Calculated properties

ordered CdSe0.5Te0.5 in P3m1, (11-20) face, film thickness 8.9 Å / HSE06@PBE / VBM depth below vacuum 6.0 eV
intermetallic NiRhCuAl in Pmm2, (110) face, film thickness 8.6 Å / PBEsol / DOS within ~0.2 eV of E_F 0.873 states/eV per atom
intermetallic Li5Sn2 in R-3m, (0001) face, film thickness 6.6 Å / LDA (VWN) / DOS within ~0.2 eV of E_F 0.424 states/eV per atom
ScAlO3 in R3c, (11-20) surface, 7.6 Å film / vdW-DF-C09 / VBM depth below vacuum 6.6 eV
ordered GaTe0.5Se0.5 in R3m, 2D slab, 1-layer-thick film / vdW-DF2 (remark: doubtful: it includes the strain energy of another functional's geometry) / formation energy from the elements -0.4 eV/atom
lutetium tantalum niobium oxide Lu2TaNbO8 in P2, V_O× (site 1 of 4), supercell size: 24 atoms, reference: pure elements / PBE / energy of formation 5.7 eV
lithium platinum antimonide Li2PtSb in F-43m, (110) face, film thickness 6.7 Å / PBE / surface energy per unit area 0.7 J m⁻²
intermetallic MoCrAl in I4mm, (110) face, film thickness 11.0 Å / PBE (remark: doubtful) / mean nearest-neighbor separation 2.492 Å / distance between the top and bottom atomic planes of the slab 9.087 Å / shortest interatomic distance 2.387 Å
ordered GaAs0.75P0.25 in Cm / r2SCAN+D3(BJ) / theoretical largest energy gap near the Fermi level 1.211 eV / theoretical occupied-unoccupied gap 1.211 eV [experiment: GaAs0.75P0.25 (alloy, F-43m): band gap = 1.72 eV (film, photoluminescence)]
zinc sulphide in Cm, V_S× (site 4 of 7), 42-atom host supercell, Zn-rich regime / r2SCAN (remark: doubtful: it includes the strain energy of another functional's geometry) / energy of formation 2.0 eV
potassium niobium selenide K3NbSe4 in R3c / PBE / hole eff. mass (directional harmonic avg.) 1.140 m_0
calcium monosilicide, thin (001)-oriented layer, ~8 Å thick, outermost Ca replaced by Y / PBEsol / mean nearest-neighbor separation 2.725 Å / z_max − z_min of the atomic positions 5.961 Å / substituent–host nearest-neighbor distance in the film 2.984 Å
potassium tantalum niobium sulfide K4Ta3NbS12 in R3m / PBEsol (remark: doubtful: the gap is so narrow that the bands may be inverted) / electron effective mass m* 0.39 m_0
antifluorite Mg2Sn in Fm-3m, neutral Mg interstitial, 24-atom cell / PBE / DOS within ~0.4 eV of E_F 0.195 states/eV per atom
cadmium metastannate in R32 / PBEsol / length of lattice vector a 5.581 Å / c-axis length 14.41 Å
bismuth zinc sulfide Bi2ZnS4 in I-42d / PET-OMAD-S (machine-learned potential) / elastic tensor component C44 18.57 GPa / maximum zone-centre phonon frequency ω_max of the modelled cell 307.2 cm^-1 / ν (Hill average) 0.339 / longitudinal acoustic velocity (polycrystalline average) 3.834 km/s / v_t (polycrystal) 1.891 km/s / Debye temperature from elastic constants 215.2 K